DFT results

Sr3Ag2Sn [Cmmm]
functional: DFT-r2SCAN
shortest Sr–Ag distance: 3.39 angstrom
shortest Sr–Sn distance: 3.42 angstrom

Hg2Sb3Cl [C2/c]
functional: r²SCAN+rVV10
Vzz(Cl): -4.66 ×10²¹ V/m²
ηQ(Cl): 0.22
magnitude of e²qQ/h at the Cl site: 9.20 MHz
Cl NQR frequency ν_NQR (highest line): 4.64 MHz

ordered GaAs0.875P0.125 [F-43m]
functional: r²SCAN + spin-orbit coupling
spin-orbit split-off energy: 0.30 eV
valence-band spin-splitting energy: 0.00 meV
conduction-band spin splitting: 0.00 meV

Cu2Au2Zn [C2/m]
functional: DFT-r2SCAN
real part of the dielectric function at 633 nm: -13
imaginary permittivity ε″ at 633 nm: 4.3

Ca2GeSi2 [C2/m]
functional: DFT-r2SCAN
Si–Si nearest-neighbor distance: 2.33 angstrom
shortest Ge–Si distance: 2.46 angstrom
shortest Ca–Si distance: 2.91 angstrom
shortest Ca–Ge distance: 2.96 angstrom

Ho2Fe17C3 [R-3m]
functional: DFT-r2SCAN
modulus of elasticity in shear: 82.3 GPa
Young's modulus of elasticity: 210 GPa
lateral contraction ratio ν: 0.27
ρ: 8.01 g cm⁻³
modulus of hydrostatic compression: 154 GPa
universal anisotropy: 0.05

SrMoF6 [P-1]
functional: DFT-HSE06
calculated minimum vertical gap between the valence and conduction bands: 2.40 eV

Y2Ni2Ga [Immm]
functional: DFT-r2SCAN
orbital-resolved DOS at EF for Y 4d (eV⁻¹ per Y atom): 0.51
orbital-resolved DOS at EF for Ni 3d (eV⁻¹ per Ni atom): 0.46
orbital-resolved DOS at EF for Ga 4s (eV⁻¹ per Ga atom): 0.023
orbital-resolved DOS at EF for Ga 4p (eV⁻¹ per Ga atom): 0.65

Hf2ZrSi [Cmcm]
functional: DFT-r2SCAN
ρλ along the worst axis: 38.9 ×10⁻¹⁶ Ω m²

Hf2Pd9Al [P4/mmm]
functional: DFT-r2SCAN
hafnium 5d occupation number per atom: 2.7
barycentre of the filled part of the Hf 5d band referenced to the Fermi energy: -3.18 eV
palladium 4d occupation number per atom: 9.3
barycentre of the filled part of the Pd 4d band referenced to the Fermi energy: -3.03 eV
aluminum 3p occupation number per atom: 1.9
barycentre of the filled part of the Al 3p band referenced to the Fermi energy: -3.90 eV

K3CeF8 [Pm-3m]
functional: DFT-r2SCAN
local magnetic moment on Ce: -0.04 μ_B
local magnetic moment on F: 0.13 μ_B

C12H10Br2N2 [P21/c]
functional: r²SCAN+rVV10
mh* along b: 3.1 m0
hole effective mass at 3° from [101]: 4.7 m0
hole effective mass at 9° from [10−1]: 11 m0

YAtCl2 [C2/m]
functional: r²SCAN shifted to the HSE06 gap + spin-orbit coupling
principal refractive index at 589 nm (40° from a): 1.89
principal index of refraction at λ = 589 nm with vibration direction 49° from c: 2.07
index of refraction along b at a wavelength of 589 nm: 2.08

LaSBr [P21/c]
functional: r²SCAN+rVV10
average net Bader charge per La atom: 1.97 e
average net Bader charge per S atom: -1.24 e
average net Bader charge per Br atom: -0.73 e

V12GaSn3 [Pmmm]
functional: DFT-r2SCAN
orbital-resolved DOS at EF for V 3d (eV⁻¹ per V atom): 0.74
orbital-resolved DOS at EF for Ga 4s (eV⁻¹ per Ga atom): 0.014
orbital-resolved DOS at EF for Ga 4p (eV⁻¹ per Ga atom): 0.20
orbital-resolved DOS at EF for Sn 5s (eV⁻¹ per Sn atom): 0.013
orbital-resolved DOS at EF for Sn 5p (eV⁻¹ per Sn atom): 0.13

LiMg2Pt5 [I4/mmm]
functional: DFT-r2SCAN
platinum 5d occupation number per atom: 9.2
barycentre of the filled part of the Pt 5d band referenced to the Fermi energy: -3.20 eV

Zr2Au6Al [C2/m]
functional: DFT-r2SCAN
DOS(EF) (with SOC): 0.26 per eV per atom

Zn2TeO5 [C2/c]
functional: DFT-r2SCAN
average net Bader charge per Zn atom: 1.41 e
average net Bader charge per Te atom: 3.42 e
average net Bader charge per O atom: -1.25 e

yellow-phase RbSnI3 [Pnma]
functional: r²SCAN+rVV10
rubidium 4p occupation number per atom: 6.0
occupied Rb 4p band centre relative to the VBM: -10.77 eV
tin 5s occupation number per atom: 2.0
occupied Sn 5s band centre relative to the VBM: -5.43 eV
tin 5p occupation number per atom: 1.7
iodine 5p occupation number per atom: 5.4

BaCuMnSe3 [Cmcm]
functional: DFT-r2SCAN
⟨V_Bader⟩(Ba): 26.2 Å³
⟨V_Bader⟩(Cu): 13.2 Å³
⟨V_Bader⟩(Mn): 12.1 Å³
⟨V_Bader⟩(Se): 29.6 Å³

Ce2MnN3 [Immm]
functional: DFT-r2SCAN
maximum local spin magnetic moment μ_spin within a sphere: 2.58 μ_B

IrTe6Br3 [R-3c]
functional: r²SCAN+rVV10
conduction-band effective mass: 0.44 m0

Cr2CoGe [F-43m]
functional: DFT-r2SCAN
remark: metallic, and in good metals electrons carry most of the heat
bulk modulus divided by modulus of rigidity: 2.18
longitudinal acoustic velocity: 5.21 km s⁻¹
transverse speed of sound: 2.78 km s⁻¹
mean sound speed: 3.11 km s⁻¹
TD: 398 K
theoretical minimum κL: 1.1 W/mK

Ba4GaSi3 [Pmm2]
functional: DFT-r2SCAN
free-carrier plasma frequency: 1.91 eV
rms electron group velocity at EF: 3.55 ×10⁵ m/s
ρ0 × λ: 54.5 ×10⁻¹⁶ Ω m²
min. plasma freq.: 0.59 eV
largest intraband plasma frequency: 2.75 eV
electrical resistivity times electron mean free path (ρ·λ) for transport along the best axis: 29.6 ×10⁻¹⁶ Ω m²

SrLaGaO4 [I4mm]
functional: r²SCAN shifted to the HSE06 gap
zero-frequency electronic refractive index: 1.98
electronic dielectric constant: 3.91
refractive index at 589 nm: 2.01
optical anisotropy Δn in the long-wavelength limit: 0.038
birefringence (λ = 589 nm): 0.039
Abbe number (νd): 42
lab value: SrLaGaO4 (tetragonal, I4/mmm): electronic permittivity 4.02 (along c, infrared reflectance); SrLaGaO4 (alloy, I4/mmm): refractive index 2.0189 (in the basal plane, ellipsometry at 488 nm)

Pb6PoS5 [C2/m]
functional: r²SCAN+rVV10
Vzz(Po): -7.50 ×10²¹ V/m²
ηQ(Po): 0.83

Sr3Ag4Ge4 [Immm]
functional: DFT-r2SCAN
real part of the dielectric function at 633 nm: 0.08
imaginary permittivity ε″ at 633 nm: 9.0

Zr(SeO3)2 [P21/c]
functional: DFT-r2SCAN
stiffness coefficient c11: 84.7 GPa
stiffness coefficient c12: 41.5 GPa
stiffness coefficient c13: 26.6 GPa
stiffness coefficient c22: 90.3 GPa
stiffness coefficient c23: 39.3 GPa
stiffness coefficient c33: 48.7 GPa

ordered Cd0.5Zn0.5O [Cm]
functional: DFT-r2SCAN
K0: 133 GPa

CuGa2O(SeO3)3 [Pmna]
functional: DFT-r2SCAN
energy separation to the next valence band of the same spin: 0.52 eV

PbMo2O5(SeO3)2 [P-1]
functional: r²SCAN+rVV10
heat of formation: -1.57 eV per atom

Ca6Bi3As [P21/c]
functional: r²SCAN shifted to the HSE06 gap + spin-orbit coupling
index of refraction along b at a wavelength of 589 nm: 3.56
principal refractive index at 589 nm (47° from a): 3.59
principal index of refraction at λ = 589 nm with vibration direction 12° from c: 3.84